First-principles data

* Mg₂SnHfO₆ (R3): PBE (remark: doubtful: it includes the strain energy of another functional's geometry) formation energy -2.57 eV atom⁻¹
* zinc-blende AlAs: PBEsol volume 22.9 Å^3/atom; vs experimental value: volume 22.67 Å³/atom (diffraction)
* ScAl₂ (Fd3̄m), at the lattice parameters of YAl₂: PBE polycrystalline Poisson's ratio ν (Hill average) 0.162, polycrystalline longitudinal sound velocity 6.582 km s⁻¹, transverse elastic wave velocity in the polycrystal 4.181 km s⁻¹, ΘD (elastic) 501.4 K
* Sn3Bi2 (Pn-3m), at 1 GPa: PBEsol volume 36.5 Å^3/atom